First-principles data

| Formula | Symmetry | experimental value | Functional | Remark | Result |
|---|---|---|---|---|---|
| AgInSe2 | Ama2, no. 40 | AgInSe2 (I-42d): highest zone-centre phonon 219 cm⁻¹ (single crystal, polarised far-infrared reflectivity at room temperature) | MACE-MPA-0 (machine-learned potential) | without LO-TO splitting | highest-frequency Γ mode without LO–TO splitting 216 cm⁻¹ |
| Ca2Pd3AgGa4 | P-4m2, no. 115 | - | MACE-MPA-0 (machine-learned potential) | - | atomic volume 20 Å^3/atom |
| InB6N4P3 | Imm2, no. 44 | - | DFT-PBEsol | - | formation energy per atom -0.3 eV/atom |
| CaS2C2O6F6 | R-3, no. 148 | - | HSE06+D3(BJ) | - | calculated electronic band gap 8.5 eV |